Simulation summary

Al4BSb5 (R3m)
functional: PET-OMAD-S (machine-learned potential)
average volume per atom: 26.8 Å3/atom

CsNaSe (P-6m2)
functional: PBEsol
average volume per atom: 34.7 Å3/atom
experiment: CsNaSe (P4/nmm): volume = 33.56 Å³/atom (diffraction)